Calculated properties

With MS0, we obtain for CdPbMg₂O₄ (#25) a conduction-band effective mass of 0.48 m0.
When ZnS (P63mc) is measured, the volume is 19.71 Å³/atom (8-layer polytype, diffraction). Calculations on 8H-ZnS (started as P63mc) with r²SCAN yield a volume per atom of 20 Å³/atom.
With SG4, we obtain for SrZrSe3 (Pnma) (-0.5% uniaxial strain along [001]) (remark: doubtful: the gap is so narrow that the bands may be crossed or inverted) a calculated minimum direct band gap of 0.101 eV.
With LDA, we obtain for WVSSe₃ (#156) (remark: doubtful: it includes the strain energy of another functional's geometry) a heat of formation of -0.6 eV per atom.
With r²SCAN+rVV10+SOC, we obtain for LuInSn₂ (#129) (remark: doubtful: it includes the strain energy of another functional's geometry) a heat of formation of -0.4 eV per atom.
With r²SCAN, we obtain for TiCo₇ (#225) (remark: doubtful) a magnetic moment per atom of 1.3 μ_B/atom.
With PBEsol+DMFT, we obtain for MnFeZrGe2 (I-4m2) (+2% biaxial strain in the (110) plane) a largest lasting magnetic moment of any d shell in the paramagnetic regime of 2.694 μB and a largest instantaneous d-electron local moment of 3.041 μB.
When Ta (Im-3m) is measured, the volume is 18.06 Å³/atom (diffraction). Calculations on bcc Ta with EAM (force field) yield a volume per atom of 18 Å³/atom.
Calculations on BaSr₂Ag₄ (#71) with PET-OMat-S (machine-learned potential) yield a volume per atom of 32 Å³/atom.
With HSE06+BSE, we obtain for Li₂ZnBr₂I₂ (#1) (-1% uniaxial strain along [010]) a binding energy of the lowest Q = 0 exciton of 0.651 eV, a lowest dipole-allowed exciton energy of 3.892 eV and a n_BSE(589 nm) of 2.053.
With HISS, we obtain for Li14Mn2O9 (P-3) (+3% biaxial strain in the (0001) plane) a volume per atom of 10 Å³/atom.
With MACE-MPA-0 (machine-learned potential), we obtain for Zn₂Hg₂SSe₂Te (#38) a Hill-averaged shear modulus GH of 15.86 GPa, a Hill Young's modulus EH of 42.43 GPa, a Poisson's ratio (Hill) of 0.338, a polycrystalline longitudinal elastic wave velocity vl of 3.191 km s⁻¹, a shear sound speed (polycrystalline) of 1.580 km s⁻¹ and a Debye temperature from elastic wave velocities of 174.4 K.
Calculations on Na₄HgP₂ (#166) with MACE-MPA-0 (machine-learned potential) yield a heat of formation of -0.4 eV per atom.
With PBEsol, we obtain for Nb5CN4 (R-3m) a density of electronic states g(E) within roughly 0.2 eV on either side of the Fermi level of 0.430 states/eV per atom.
Calculations on BaSr₂Mg₃O₆ (#5) with PET-OMat-S+D3(BJ) (machine-learned potential) yield a volume per atom of 16 Å³/atom.
Calculations on SmSb2O4Cl (P4/mmm) with PBEsol yield a density of electronic states g(E) within roughly 0.2 eV on either side of the Fermi level of 0.740 states/eV per atom, a spin polarization near the Fermi level of 99.95 % and a maximum site-projected spin moment of 4.959 μB.
Calculations on Cs₂KSnOF₅ (#107) (-2.4% uniaxial strain along [110]) with HSE06 yield a volume per atom of 20 Å³/atom.
With HSE06, we obtain for CdGa4P4S (R3m) (+1.5% biaxial strain in the (10-10) plane) a unit-cell edge length c of 49.21 Å, a density ρ of 4.197 g/cm3, an average nearest-neighbor distance ⟨dNN⟩ of 2.381 Å, a smallest first-neighbour distance of gallium of 2.321 Å, a first-shell Ga bond distance (max.) of 2.405 Å and a strain along the (101̄0) plane normal of -0.792 %.
With r²SCAN, we obtain for Au₂Ag₂Ga (#127) (-3% uniaxial strain along [110], other dimensions held) an average nearest-neighbor distance ⟨dNN⟩ of 2.618 Å, a smallest first-neighbour distance of gold of 2.512 Å and a first-shell Au bond distance (max.) of 2.877 Å.
Calculations on C2N4O4S3 (C2/c) (at 4.5 GPa) with SCAN+rVV10 yield a mh* (harmonic average over directions) of 2.144 m0.
Calculations on CdZn₃Se₂Te₂ (#160) with PBEsol yield a calculated electronic band gap of 0.0 eV.
With EV93, we obtain for FeRh₂Ge (#225) (on the lattice of FeCo2Ge) a calculated electronic band gap of 0.0 eV.
With PBEsol+DMFT, we obtain for MnPt₄CoNi₃ (#44) a largest lasting magnetic moment of any d shell in the paramagnetic regime of 3.532 μB and a largest instantaneous d-electron local moment of 3.709 μB.
With PBEsol+DMFT, we obtain for Hf₃NbCN₃ (#38) (-1.5% biaxial strain in the (001) plane) a largest lasting magnetic moment of any d shell in the paramagnetic regime of 0.117 μB, a largest instantaneous d-electron local moment of 1.627 μB and an effective mass enhancement of 1.063.
With PBEsol, we obtain for Ti3Se4 (P63/m) a density of electronic states g(E) within roughly 0.4 eV on either side of the Fermi level of 0.563 states/eV per atom.
Calculations on Sr₂Pd₂Al (#43) with PBEsol yield a calculated electronic band gap of 0.0 eV.
With RPA@r²SCAN, we obtain for AlAg (#51) a heat of formation of 0.0 eV per atom.
Calculations on Co₆Al₅Ga₃ (#6) (Pm order with 75% unlike pairs) with r²SCAN+rVV10 yield a density of electronic states g(E) within roughly 0.4 eV on either side of the Fermi level of 0.667 states/eV per atom.
Calculations on PtSeO₄ (#63) (at 7.5 GPa) with optB88-vdW yield a conduction-band effective mass of 0.49 m0.
With HSE06, we obtain for stannite Cu₂ZnSiTe₄ (+3% uniaxial strain along [110], other dimensions held) an average nearest-neighbor distance ⟨dNN⟩ of 2.583 Å, a smallest first-neighbour distance of silicon of 2.551 Å and a first-shell Si bond distance (max.) of 2.562 Å.
With PET-OMat-S (machine-learned potential), we obtain for Ag₆Si (#123) an elastic stiffness c44 of 32.21 GPa, a Poisson's ratio (Hill) of 0.373, a polycrystalline longitudinal elastic wave velocity vl of 3.530 km s⁻¹, a shear sound speed (polycrystalline) of 1.589 km s⁻¹ and a Debye temperature from elastic wave velocities of 202.8 K.
In experiments on unstrained SnO2 (cassiterite, P42/mnm), the refractive index is 2.045 (single crystal, at 589 nm, mean of principal indices). Calculations on α-PbO2-type SnO₂ (#60) (-1.2% uniaxial strain along [001]) with PBEsol yield a threshold energy for strong absorption (10 per micrometer) of 3.446 eV, a R at 589 nm of 15.50 %, a real part of the complex refractive index at 589 nm of 2.286, a 589 nm extinction coefficient of 0.154, a real part of the complex refractive index at 193 nm of 2.224 and a 193 nm extinction coefficient of 0.716.